According to r²SCAN, tetragonal In4GaP5 [#82] (-4.5% uniaxial strain along [100]) has a lowest optical phonon frequency at Γ (imaginary shown as negative) of 79.67 cm⁻¹. According to PBEsol+D3, cubic Mg4SeO3 [#221] (remark: doubtful: the cell and its end members may not have kept one structure) has an alloy formation enthalpy from the Fm-3m parent compounds MgO and MgSe of 520.4 meV/atom. According to PBE0, hexagonal NaAlAsH [#186] (at 12 GPa) has a lowest optical phonon frequency at Γ (imaginary shown as negative) of 92.10 cm⁻¹. According to GGA-PBEsol, CaAc2O4 [I4/mmm] has a lowest optical phonon frequency at Γ (imaginary shown as negative) of -125.4 cm⁻¹. According to PET-OMAD-S (machine-learned potential), rhombohedral Hg5Se4Te [#160] has a volume of 30 Å³/atom. According to r²SCAN, PtRu [R-3m] has a resistivity–mean free path product in the basal plane of 4.354 10⁻¹⁶ Ω m² and a c-axis resistivity scaling figure of merit (ρ_0λ) of 3.767 10⁻¹⁶ Ω m². At the mBEEF level, tetragonal ScAlN2 [#141] (-4.5% biaxial strain in the (110) plane) shows a volume of 9 Å³/atom. According to SOGGA, tetragonal Cu3AsTe4 [#121] has an average DOS within approximately ±0.2 eV of the Fermi level of 0.382 states/eV per atom. According to r²SCAN, monoclinic In5GaAs2Sb4 [#8] has a lattice parameter a of 19.48 angstrom, a unit-cell edge length b of 4.484 angstrom, a lattice constant c of 8.981 angstrom, a ρ_calc of 5.572 g cm⁻³, an avg. NN distance r_NN of 2.674 angstrom and an angle β between the conventional lattice vectors a and c of 103.3 deg. At the HSE06 level, orthorhombic SrSnS2 [#26] shows a directional harmonic mean hole mass ⟨1/m_h*⟩⁻¹ of 0.118 mₑ. Experimentally, unstrained Ni3Sn (P63/mmc) has a band gap of 0 eV (metallic, no gap). According to r²SCAN, L12 Ni3Sn [Pm-3m] (+3% biaxial strain in the (001) plane) has a calculated band-gap energy of 0.0 eV. According to r²SCAN+D4, Au [Fm-3m] (-0.75% uniaxial strain along [111]) has a resistivity–mean free path product in the basal plane of 8.410 10⁻¹⁶ Ω m² and a c-axis resistivity scaling figure of merit (ρ_0λ) of 8.407 10⁻¹⁶ Ω m². At the r²SCAN level, brownmillerite Sr2In2O5 [Ima2] (+1.6% uniaxial strain along [100]) shows a lowest optical phonon frequency at Γ (imaginary shown as negative) of 56.48 cm⁻¹, an average ε_∞ of 3.863 and a static refractive index n(0) averaged over directions of 1.966. At the r²SCAN level, tetragonal SrNi2P2 [#139] shows a c-axis resistivity scaling figure of merit (ρ_0λ) of 25.71 10⁻¹⁶ Ω m². At the HSE06 level, orthorhombic NbMoGe2Si2 [#38] shows a volume of 15 Å³/atom. According to rigid-ion Morse (force field), monoclinic CaGe2O5 (+2% biaxial strain in the (001) plane, other dimensions held) has a total energy per atom referenced to zero strain of 8.996 meV/atom and a half-trace of the in-plane stress tensor (compression negative) of 5.788 GPa. According to r²SCAN, tetragonal Ca4ZnO5 [#79] (+5.4% shear strain between [001] and [110]) has a lowest optical phonon frequency at Γ (imaginary shown as negative) of 98.97 cm⁻¹. According to r²SCAN+D3(BJ), Ta2Ti3VC3 [P3m1] has a volume of 13 Å³/atom. According to GGA-PBEsol, Sr2OBr2 [Ibam] has an average ε_∞ of 3.528 and a static refractive index n(0) averaged over directions of 1.878. According to r²SCAN-L, monoclinic Mg2Zn2S3Se [#6] (-0.8% uniaxial strain along [010]) has a total energy per atom referenced to zero strain of 0.462 meV/atom and a uniaxial normal stress (compression negative) of -0.541 GPa. According to PET-OMAD-S (machine-learned potential), orthorhombic V2TaNbC4 [#47] has a Hill shear modulus of 145.3 GPa, a modulus of elasticity (Hill average) of 372.4 GPa, a Poisson's ratio (Hill) of 0.282, a speed of sound (longitudinal, polycrystalline) of 7.376 km s⁻¹, an aggregate shear-wave velocity V_S of 4.065 km s⁻¹ and a Debye temperature (elastic) of 625.9 K. According to HSE06, Mg2Cd2Zn2Te5Se [Pm] (remark: doubtful: it includes the strain energy of another functional's geometry) has an alloy formation enthalpy from the R3m parent compounds MgCdZnTe3 and MgCdZnSe3 of -8.204 meV/atom. In experiments on InN (F-43m), the highest zone-centre phonon is 457 cm⁻¹ (film, Raman scattering). At the PET-OMAD-S (machine-learned potential) level, wurtzite InN (+3% shear strain between [1-100] and [0001]) (remark: without LO-TO splitting) shows a highest-frequency Γ mode without LO–TO splitting of 553 cm⁻¹. At the PET-OMAD-S (machine-learned potential) level, monoclinic InAl4PAs4 [#8] shows a Debye temperature (elastic) of 342.9 K. According to GGA-PBEsol, tetragonal Si4CGe3 [#115] has an average DOS within approximately ±0.2 eV of the Fermi level of 0.086 states/eV per atom. At the GGA-PBEsol level, orthorhombic TiAl2 [#59] shows a resistivity ρ at 300 K of 29 uOhm cm. At the optB86b-vdW level, orthorhombic Cu9SnRh2 [#71] (remark: doubtful: it includes the strain energy of another functional's geometry) shows an alloy formation enthalpy from the I4/mmm parent compounds Cu3Sn and Cu3Rh of -18.24 meV/atom. At the r²SCAN level, trigonal Ga2Al2N3P [#156] (+1.6% biaxial strain in the (0001) plane, other dimensions held) (remark: without LO-TO splitting) shows a highest-frequency Γ mode without LO–TO splitting of 730 cm⁻¹. According to optPBE-vdW, orthorhombic SrAuSi3 [#42] has a volume of 20 Å³/atom. According to MACE-MPA-0 (machine-learned potential), tetragonal Ga4NAs2Sb [#121] (remark: without LO-TO splitting) has a highest-frequency Γ mode without LO–TO splitting of 340 cm⁻¹. At the optB88-vdW level, tetragonal V3S2 [#139] (at 6 GPa) shows a lowest optical phonon frequency at Γ (imaginary shown as negative) of 100.4 cm⁻¹. At the r²SCAN+rVV10 level, trigonal V2Ru [#164] shows an average DOS within approximately ±0.2 eV of the Fermi level of 0.504 states/eV per atom.